First-principles data

[MS2] Ba2HfNbO6 (space group Fm-3m), +3% biaxial strain in the (111) plane: DOS within ~0.2 eV of EF = 0.251 states/eV per atom
[WC] NiAs-type PtSn (space group P63/mmc): DOS within ~0.2 eV of EF = 0.373 states/eV per atom, average vF = 9.612 10⁵ m/s
[SCAN+rVV10] Mn2AgAl3 (space group P4/mmm): DOS within ~0.2 eV of EF = 0.416 states/eV per atom, spin polarization P close to the Fermi level = -29.34 %, max. atomic spin moment ms = 2.574 Bohr magnetons
[LDA] V5Ru3 (space group P4/mmm): DOS within ~0.2 eV of EF = 1.107 states/eV per atom
[LDA] bcc sodium: DOS within ~0.2 eV of EF = 0.448 states/eV per atom, average vF = 10.99 10⁵ m/s, VRH shear modulus G = 4.28 GPa, Hill Young's modulus EH = 11.23 GPa, elastic stiffness coefficient c11 = 12.24 GPa, elastic stiffness coefficient c12 = 8.85 GPa; vs observed: shear modulus 2.1 GPa (Voigt-Reuss-Hill average of measured elastic constants), Young's modulus 6.8 GPa (bcc), C11 7.39 GPa (bcc, single crystal), C12 6.1 GPa (bcc, single crystal, 298 K)
[PBEsol] RaIrNiSe6 (space group P-6m2): DOS within ~0.2 eV of EF = 0.496 states/eV per atom
[HSE12s] Ir3Si2 (space group P-3m1), (0001)-plane biaxial strain: -2%: DOS within ~0.2 eV of EF = 0.173 states/eV per atom
[LDA] OsRuFe2P4 (space group Pm): DOS within ~0.2 eV of EF = 0.489 states/eV per atom, spin polarization P close to the Fermi level = -27.07 %, max. atomic spin moment ms = 0.210 Bohr magnetons
[r2SCAN] tetragonal strontium disilicide: DOS within ~0.2 eV of EF = 0.272 states/eV per atom
[r²SCAN+rVV10] W2ReTe4Se2 (space group P3m1): DOS within ~0.2 eV of EF = 0.198 states/eV per atom
[r2SCAN] PdSe (space group P63/mmc): DOS within ~0.2 eV of EF = 0.495 states/eV per atom, average vF = 4.472 10⁵ m/s, VRH shear modulus G = 9.36 GPa, Hill Young's modulus EH = 27.39 GPa, elastic stiffness coefficient c11 = 133.8 GPa, elastic stiffness coefficient c12 = 128.2 GPa
[r²SCAN-L] Ba2Pt3CuSn4 (space group P-4m2): DOS within ~0.2 eV of EF = 0.503 states/eV per atom
[vdW-DF-C09] Sc3CoCu2 (space group P4/mmm), on the lattice of Sc3CoAu2: DOS within ~0.2 eV of EF = 0.763 states/eV per atom, spin polarization P close to the Fermi level = 8.16 %, max. atomic spin moment ms = 0.589 Bohr magnetons
[optB88-vdW] B2 NiAl (space group Pm-3m): DOS within ~0.2 eV of EF = 0.414 states/eV per atom, average vF = 7.443 10⁵ m/s, VRH shear modulus G = 67.82 GPa, Hill Young's modulus EH = 178.1 GPa, ΔE relative to the CuPt-type structure = -235.0 meV atom⁻¹, Poisson's ratio (Voigt–Reuss–Hill average) = 0.313; vs observed: shear modulus 71.5 GPa (polycrystal, 295 K), Young's modulus 183.1 GPa (ultrasonic pulse-echo), Poisson's ratio 0.313 (polycrystal, 295 K)
[r2SCAN] PtPd3Fe4 (space group I4/mmm): DOS within ~0.2 eV of EF = 0.590 states/eV per atom, spin polarization P close to the Fermi level = -49.40 %, max. atomic spin moment ms = 3.149 Bohr magnetons
[PBEsol] Nb5Cr3 (space group P4/mmm): DOS within ~0.2 eV of EF = 0.983 states/eV per atom